Computed values

* B2PSb (space group R3m, no. 160), (11-20) facet, 6.9 Å thick film: HSE computed direct band gap 1.353 eV
* InSbS4 (space group P2/m, no. 10), ultrathin sheet, thickness of 2 layers: r²SCAN+rVV10 computed direct band gap 0.964 eV
* LiGaPb2O6 (space group P-31m, no. 162), (10-10) facet, 4.7 Å thick film: HSEsol computed direct band gap 1.547 eV
* NaICl2 (space group P63/mmc, no. 194): HSEsol computed direct band gap 2.524 eV, hole effective mass m_h* harmonically averaged over directions 1.295 m_e
* MgPb2S2Se (space group P3m1), (11-20) surface, 4.1 Å film: HSE computed direct band gap 3.268 eV
* BaMgS2 (space group Pnma, no. 62), (001) facet, 20.7 Å thick film: HISS computed direct band gap 3.687 eV
* Ba2MgB2S6 (space group C2/m, no. 12), (100) facet, 9.9 Å thick film: HSE computed direct band gap 2.753 eV
* Cd3Zn2Te5 (space group I-4m2), (100) surface, 6.7 Å film: HISS computed direct band gap 2.555 eV [measured: Zn0.40Cd0.60Te (alloy, F-43m): band gap 1.84 eV (film, 4.5 K, exciton photoluminescence plus binding energy)]